Task: estimate the HISS+SOC result for BaW2Se6 [C2/m] (remark: without LO-TO splitting).
Answer: ω_max(Γ) 304 cm^-1

Q: What does HSE06 give for ordered ZnSe0.5Te0.5 [P3m1] (pressure: 2 GPa) (remark: without LO-TO splitting)?
A: The ω_max(Γ) is 241 cm^-1.

As measured, unstrained H4NF (P63mc) has a highest zone-centre phonon of 2876 cm⁻¹ (powder, Raman spectroscopy).
Task: estimate the LDA result for CsCl-type H4NF ([110], [001] shear strain component = +4.5%) (remark: without LO-TO splitting).
Answer: ω_max(Γ) 3013 cm^-1

Q: What does GFN1-xTB (tight binding) give for Ga4PAs2Sb [P-42m] (remark: without LO-TO splitting)?
A: The ω_max(Γ) is 280 cm^-1.

Task: estimate the r2SCAN result for Y8Si5C [I-4] (remark: without LO-TO splitting).
Answer: ω_max(Γ) 362 cm^-1

Q: What does PET-OMat-S (machine-learned potential) give for Tl2HgSiSe4 [I-42m] (biaxially strained by +3% in the (100) plane, cell otherwise fixed) (remark: without LO-TO splitting)?
A: The ω_max(Γ) is 378 cm^-1.

Q: What does SOGGA11 give for Ga4Al3As3Sb4 [R3m] (remark: without LO-TO splitting)?
A: The ω_max(Γ) is 373 cm^-1.

Task: estimate the PBEsol result for CaAs2O6 [P-31m] (remark: without LO-TO splitting).
Answer: ω_max(Γ) 729 cm^-1